First-principles data

Al1 Mg2 O6 Ta1 (R3) / HSE06 / calculated least direct gap 6.42 eV / calculated band gap with spin-orbit coupling 6.05 eV / density 5.84 g/cm³ / energy above competing phases 49 meV/atom
Mg2 Y1 (I4/mmm) / r²SCAN / formation energy -0.06 eV per atom [experimental value: Mg2 Y1 (P63/mmc): formation enthalpy -42.61 kJ/mol, or -0.1472 eV/atom (calorimetry)]
Hf1 Nb4 Ta2 (I4/mmm) / r²SCAN / volume 18.6 Å³ per atom
B2 O1 S2 (P63/mmc), temperature: 300 / r2SCAN+rVV10 / mean lattice thermal conductivity with one isotope of each element at 300 K by the Boltzmann equation in r2SCAN 53.07 W/(m K) / share of the heat-carrying phonons' scattering that is by four-phonon collisions at 300 K by the Boltzmann equation in r2SCAN 6.0 % / free path beyond which half of the heat is carried at 300 K by the Boltzmann equation in r2SCAN 139.4 nm
B3 Be1 Mn1 (P21/m) / r²SCAN / calculated band gap 0.00 eV
Br5 Mn2 Pb1 Se1 Tl1 (Amm2) / r2SCAN+U+rVV10 / calculated band gap 3.02 eV
Ca10 Li2 S18 Si4 Sr5 (P3m1) / r2SCAN+rVV10 / calculated Kane energy of the transition across the least direct gap 1.42 eV
Au1 Ge1 Li1 (P63/mmc) / PBEsol / formation energy -0.39 eV per atom
Ba7 Cl2 F12 (P-6) / r2SCAN, Reuss's bound at 300 K / Reuss bulk modulus at 300 K by r2SCAN 52.4 GPa
K2 O4 Os1 (Pbam) / r2SCAN+rVV10 / bulk modulus 68 GPa
CsHgScTeSe2 (Cmcm) / HSEsol / calculated band gap 1.72 eV
Pd2TiO6 (P42/mnm) / r2SCAN+U / net magnetic moment 0.00 μB per atom